{"formula": "C2 Cr1 N3 Nb4", "sg": "P-6m2, no. 187", "xc": "PBEsol", "volume [Å³ per atom]": 10.3}
{"formula": "Bi1 La1 O1 S2", "case": "freestanding sheet, +0.8% biaxial strain in its plane", "xc": "revPBE+D3(BJ)", "calculated smallest direct gap [eV]": 0.954}
{"formula": "WMoSe4", "sg": "Pmma", "xc": "GFN1-xTB (tight binding)", "remark": "doubtful: it relaxed to a cell whose proportions differ from the given one's by over 8%", "volume [Å³ per atom]": 19.3}
{"formula": "Cd4 S1 Se1 Te2", "sg": "R3m, no. 160", "xc": "PET-OMat-S+D3(BJ) (machine-learned potential)", "volume [Å³ per atom]": 30.6}
{"formula": "Pd", "sg": "Fm-3m", "xc": "PET-MAD-S 1.6 (machine-learned potential)", "bulk modulus [GPa]": 174, "experiment": "bulk modulus = 195 GPa (fcc, 0 K)"}
{"formula": "As1 Cu2", "sg": "P4/nmm, no. 129", "xc": "LDA", "calculated band gap [eV]": 0.00}
{"formula": "Mg2AgZn", "sg": "Fm-3m", "xc": "PBE", "density of states within about 0.2 eV of the Fermi level [states/eV per atom]": 0.285, "mean Fermi velocity [10⁵ m/s]": 12.43, "shear modulus (Hill average) [GPa]": 22.93, "Young's modulus (Hill average) [GPa]": 60.64, "elastic constant C11 [GPa]": 66.48, "elastic constant C12 [GPa]": 51.93}
{"formula": "Mn2OSe", "sg": "P-6m2", "case": "at 6 GPa", "xc": "PBE", "remark": "doubtful", "volume [Å³ per atom]": 16.2}
{"formula": "Mg1 Ni3 O4", "sg": "R-3m, no. 166", "case": "-2.4% biaxial strain in the (11-20) plane", "xc": "rigid-ion Morse (force field)", "volume [Å³ per atom]": 9.0}
{"formula": "Mg1 N4 Si2 Zn1", "sg": "Pc, no. 7", "case": "at 10 GPa", "xc": "LDA", "hole mass (harmonic mean over directions) [m_e]": 1.108}
{"formula": "Bi2 Mn1 Te4", "sg": "R-3m, no. 166", "xc": "rev-vdW-DF2", "volume [Å³ per atom]": 31.6, "experiment": "volume = 31.69 Å³/atom (diffraction)"}
{"formula": "Al1 Co4 O8 Si1", "sg": "F-43m, no. 216", "case": "+1.2% uniaxial strain along [111]", "xc": "PBE", "volume [Å³ per atom]": 9.9}
{"formula": "B2 TiRu", "case": "+3.6% biaxial strain in the (111) plane", "xc": "r2SCAN", "calculated band gap [eV]": 0.00, "experiment": "unstrained TiRu (B2, Pm-3m): band gap = 0 eV (a metal, no gap)"}
{"formula": "Ge2 W1", "sg": "I4/mmm, no. 139", "case": "at 3 GPa", "xc": "PBEsol", "remark": "without LO-TO splitting", "highest zone-center phonon [cm⁻¹]": 279}
{"formula": "Mg1 O2 Zn1", "sg": "R-3m, no. 166", "xc": "PBE", "lattice constant a [Å]": 3.042, "lattice constant c [Å]": 14.81, "density [g/cm³]": 5.108, "mean distance to the nearest neighbour [Å]": 2.135, "shortest distance from O to its first shell of neighbours [Å]": 2.122, "longest distance from O to its first shell of neighbours [Å]": 2.171}
{"formula": "TaWTi2Si4", "sg": "Pmm2", "case": "+1% biaxial strain in the (100) plane", "xc": "PBEsol", "longest distance from Ti to its first shell of neighbours [Å]": 2.969, "strain normal to the (100) plane [%]": -1.185}
{"formula": "K10N3I", "sg": "P-6m2", "case": "+3.6% uniaxial strain along [0001]", "xc": "revPBE", "energy relative to the unstrained cell [meV/atom]": 2.983, "uniaxial stress, positive in tension [GPa]": 0.688}
{"formula": "NbSi5C6", "sg": "P3m1", "case": "+1.6% biaxial strain in the (0001) plane, other dimensions held", "xc": "GFN1-xTB (tight binding)", "density of states within about 0.4 eV of the Fermi level [states/eV per atom]": 0.303, "energy relative to the unstrained cell [meV/atom]": 8.601, "mean in-plane stress, positive in tension [GPa]": 6.958}
{"formula": "Se6 Sn2 Ti1", "case": "freestanding sheet, -1.5% uniaxial strain along a shortest lattice vector", "xc": "HSE06", "remark": "doubtful: the result may owe much to the strain of another method's geometry", "electron affinity [eV]": 5.70}
{"formula": "Al1 As2 Ga1", "sg": "Cm, no. 8", "xc": "r2SCAN", "calculated band gap [eV]": 1.33}
{"formula": "Mg1 Ru1 Zn1 Zr1", "sg": "F-43m, no. 216", "xc": "PBE", "density of states within about 0.2 eV of the Fermi level [states/eV per atom]": 0.663, "mean Fermi velocity [10⁵ m/s]": 4.183}
{"formula": "Al1 In1 P2", "sg": "R3m, no. 160", "xc": "PBE", "volume [Å³ per atom]": 23.5}
{"formula": "Bi2 Pb1 Te4", "case": "freestanding sheet", "xc": "PBEsol", "electron affinity [eV]": 4.42}
{"formula": "Ga1 Mn1 Ni1 Sn1", "sg": "F-43m, no. 216", "xc": "AM05", "magnetic moment [μB per atom]": 0.90}